Compound  Symmetry  System  Method  Remark  Result  measured
FeMnGe  P63/mmc  -  PET-OMat-S (machine-learned potential)  -  mean atomic volume 13 Å³ per atom  -
NbTiSi4  Amm2  -  MS2  doubtful: it includes the strain energy of another functional's geometry  ΔHf -0.4 eV/atom  -
CoNiSn4  R-3m  -  DFT-PBE  doubtful: it includes the strain energy of another functional's geometry  ΔHf -0.1 eV/atom  -
barium aluminum tantalate (Ba2AlTaO6)  P4/mmm  -2% biaxial strain in the (100) plane  HSE06@PBE  -  computed bandgap energy 2.7 eV  -
A15 vanadium-gallium  Pm-3n  -  DFT-PBE  -  ΔHf -0.2 eV/atom  -
W2SSeTe2  P3m1  at 2 GPa  GLLB-SC  -  harmonic mean of the directional hole effective masses 0.907 m_e  -
Mn2STe  R-3m  +1.2% uniaxial strain along [0001]  DFT-PBEsol  -  a-axis lattice constant 3.707 Å; unit cell dimension c 18.26 Å; calculated density 6.178 g cm⁻³; mean nearest-neighbour distance 2.537 Å; minimum first-shell coordination distance d_min of Te 2.857 Å; d_max from Te to its first coordination shell 2.857 Å  -
Be10ZnCdO12  P1  -  DFT-PBE  -  average electron effective mass 0.58 m_e  -
Cd3Hg2Te5  R3m  -  MACE-MPA-0 (machine-learned potential)  -  ΔHf -0.4 eV/atom  -
purple plague (AuAl2)  -  -  DFT-PBE  -  mean atomic volume 19 Å³ per atom  volume 18.00 Å³/atom (diffraction)
strontium titanium oxide (SrTiO3)  P63/mmc  -  MACE-MPA-0+D3(BJ) (machine-learned potential)  -  mean atomic volume 12 Å³ per atom  SrTiO3 (Pm-3m): volume 11.91 Å³/atom (diffraction)
Ru2Al9  P21/c  -  DFT-PBE  -  a-axis lattice constant 6.338 Å; lattice constant b 6.519 Å; unit cell dimension c 8.831 Å; calculated density 4.071 g cm⁻³; mean nearest-neighbour distance 2.522 Å; lattice parameter β (conventional cell) 95.83 °  -
HfTiSiGe  Pm  -  DFT-PBEsol  -  mean atomic volume 16 Å³ per atom  -
NbTiReWS8  Pmm2  -  DFT-PBE  -  electronic DOS in a window of about ±0.4 eV centered on the Fermi energy 0.459 states/eV per atom  -
LaYTi2S6  Fm-3m  -  RPBE  -  electronic DOS in a window of about ±0.2 eV centered on the Fermi energy 0.493 states/eV per atom  -
rhombohedral GaLaO3  -  -  DFT-r2SCAN  doubtful  harmonic mean of the directional hole effective masses 1.364 m_e  -
zinc blende ZnSe  -  +1.2% uniaxial strain along [110]  DFT-PBE  -  mean atomic volume 24 Å³ per atom  unstrained ZnSe (F-43m): volume 22.76 Å³/atom (diffraction)
PbCdTe2  P4/mmm  -  DFT-PBE  doubtful  electronic DOS in a window of about ±0.2 eV centered on the Fermi energy 0.213 states/eV per atom  -
Yb2RbTlS2Se2  R3m  -2.4% biaxial strain in the (0001) plane  DFT-PBEsol  -  average in-plane stress (tensile positive) -1.728 GPa  -
ZnPtO3  Cmcm  at 4 GPa  DFT-r2SCAN  -  computed bandgap energy 1.5 eV  -
Ti3Ta2Al11  P4mm  -  DFT-PBEsol  -  mean atomic volume 16 Å³ per atom  -
WPtSi  Pnma  -  PET-OMAD-S (machine-learned potential)  -  ΔHf -0.3 eV/atom  -
Ca2BiNbO6  P4/mmm  -  MACE-MPA-0 (machine-learned potential)  without LO-TO splitting  ω_max(Γ) 687 cm-1  -
In2Ga3N5  R3m  -  DFT-r2SCAN  -  harmonic mean of the directional hole effective masses 0.286 m_e  -
rock-salt LiCl  Fm-3m  +1.6% uniaxial strain along [001]  GW (G0W0@PBE)  -  computed bandgap energy 9.0 eV  unstrained LiCl (rock salt, Fm-3m): band gap 9.4 eV (mostly low-temperature values)
PbSrZr2O6  P4mm  -  DFT-PBE  -  computed Eg (direct) 3.353 eV  -
Co2MnGe  Fm-3m  -  DFT-r2SCAN  -  ΔHf -0.3 eV/atom  formation enthalpy -126.4 kJ/mol (powder, 298 K, high-temperature direct synthesis calorimetry)
W2TiMoSe8  Pmm2  at 1 GPa  r2SCAN+D3(BJ)  -  computed bandgap energy 0.0 eV  -
In2GeSiO7  Cm  -  DFT-HSE06  -  computed Eg (direct) 4.326 eV  -
PrMn3FeB  P6/mmm  -  DFT-PBE  -  a-axis lattice constant 5.231 Å; unit cell dimension c 6.995 Å  -
InGa2AlP4  Cm  +1% biaxial strain in the (010) plane  DFT-PBE  -  a-axis lattice constant 13.30 Å; lattice constant b 3.944 Å; unit cell dimension c 6.959 Å; calculated density 3.743 g cm⁻³; mean nearest-neighbour distance 2.413 Å; minimum first-shell coordination distance d_min of P 2.375 Å  -
HfZrN2  C2/m  -2.4% uniaxial strain along [010]  DFT (LDA)  -  electronic DOS in a window of about ±0.2 eV centered on the Fermi energy 0.300 states/eV per atom  -